- trigonal AsGaSiTe [No. 156], isolated sheet, 2 layers: vdW-DF-C09 (remark: doubtful) electron affinity 4.48 eV
- B3PAsSb [Cm], (010) surface, 3.4 Å film: HISS+SOC computed smallest direct gap 2.770 eV
- orthorhombic AuCo2Sn [No. 47], neutral point defect V_Sn, under +1% of biaxial strain in the (100) plane ({110} on the underlying tetragonal axes), 32-atom cell: PBEsol density of states within about 0.4 eV of the Fermi level 1.193 states/eV per atom, spin polarisation near the Fermi level -55.38 %, net spin moment of the cell 13.8 μB, largest spin moment on one atom 1.432 μB
- Hf2Pt9Ga [P4/mmm], neutral Ga-on-Pt antisite (site 3 of 4), 24-atom cell, from the pure elements: PBEsol formation energy 1.25 eV
- tetragonal Al2Cu5Ni [No. 123], neutral point defect V_Al (next to 8 Cu and 4 Ni), 32-atom cell, from the pure elements: r2SCAN formation energy 2.65 eV
- rhombohedral O3SrTi [No. 148], (10-11) face, 8.9 Å film: PBEsol+U ionization potential 4.24 eV [experiment: O3SrTi (cubic perovskite, Pm-3m): ionisation energy = 7.5 eV ((001) face, photoelectron spectroscopy)]
- monoclinic HfSe3Sn [No. 11]: rVV10 (remark: doubtful: the gap is so narrow that the bands may be crossed or inverted) computed smallest direct gap 0.115 eV
- hexagonal PtSc6Te2 [No. 189], (10-10) face, 13.4 Å film: PET-MAD-S 1.6 (machine-learned potential) surface energy 0.91 J/m²
- CaIrO3-type MgO3Si, point defect Ti_Mg, 1 in 10: SCAN+rVV10 net spin moment of the cell 2 μB, largest spin moment on one atom 1.625 μB
- monoclinic Al2C2Hf3Zr3 [No. 8]: r2SCAN+SOC density of states within about 0.4 eV of the Fermi level 0.576 states/eV per atom
- tetragonal Cl4IRb5 [No. 139]: PET-OMat-S (machine-learned potential) elastic constant C44 4.42 GPa, Poisson's ratio (Hill average) 0.271, longitudinal speed of sound in a polycrystal 2.739 km/s, transverse speed of sound in a polycrystal 1.536 km/s, elastic Debye temperature 147.4 K
- CuRh2O4 [I41/amd], Cl substituting for O, 1 in 16: PBEsol (remark: doubtful) substitution energy 1.32 eV
- orthorhombic B4La2Rh5 [No. 69], point defect Au_Rh (site 1 of 3), 1 in 15: MS0 (remark: doubtful: it includes the strain energy of another functional's geometry) substitution energy 1.72 eV
- monoclinic AlO3Sc [No. 11], (010) face, 9.7 Å film: PBEsol ionization potential 5.48 eV
- trigonal C3TaVW [No. 156], (11-20) face, 6.1 Å film: HSE06 work function 4.43 eV
- rhombohedral O6ScV3 [No. 146]: PBEsol+DMFT largest lasting moment of a d shell in the paramagnet 1.919 μB, largest instantaneous moment of a d shell 2.144 μB
- trigonal HfS4Se2Zr2 [No. 156], vanadium-on-hafnium substitution, 1 in 4: HSE06+D3(BJ) computed gap between filled and empty levels 0.000 eV, net spin moment of the cell 1 μB, largest spin moment on one atom 1.740 μB
- trigonal LaMnO6Sb [No. 149], neutral point defect Cu_i, 27-atom cell: HSE06 (remark: doubtful: the run may have ended in a false, metastable or unconverged electronic or spin state) computed widest gap near the Fermi level 1.029 eV, computed gap between filled and empty levels 1.029 eV, net spin moment of the cell 8 μB, largest spin moment on one atom 2.771 μB
- AlB2P3 [P3m1], neutral Al vacancy (site 1 of 2), 36-atom cell, from the pure elements: r2SCAN formation energy 1.50 eV
- monoclinic S7SeTaW3 [No. 6], neutral point defect V_W (next to 4 S and 2 Se), 24-atom cell: r2SCAN+SOC density of states within about 0.4 eV of the Fermi level 0.359 states/eV per atom
- rhombohedral O6VY3 [No. 148]: PBEsol density of states within about 0.4 eV of the Fermi level 0.385 states/eV per atom, spin polarisation near the Fermi level 100 %, largest spin moment on one atom 1.640 μB
- triclinic O7Ta2Th [No. 2], neutral point defect V_O (site 7 of 7), 40-atom cell: DD-r2SCANH (remark: doubtful) computed widest gap near the Fermi level 2.654 eV
- AgP2S6V, isolated sheet: r2SCAN (remark: not the ground state) formation energy -0.53 eV per atom
- TaW3Si8 [C2/m]: PBEsol density of states within about 0.4 eV of the Fermi level 0.214 states/eV per atom